Computed values

wurtzite boron monophosphide, -0.8% axial strain in the [11-20] direction / GFN1-xTB (tight binding) (remark: without LO-TO splitting) / highest Γ-point phonon frequency 797 cm-1; vs experiment: unstrained BP (zinc blende, F-43m): highest zone-centre phonon = 794 cm⁻¹ (300 K, Raman scattering)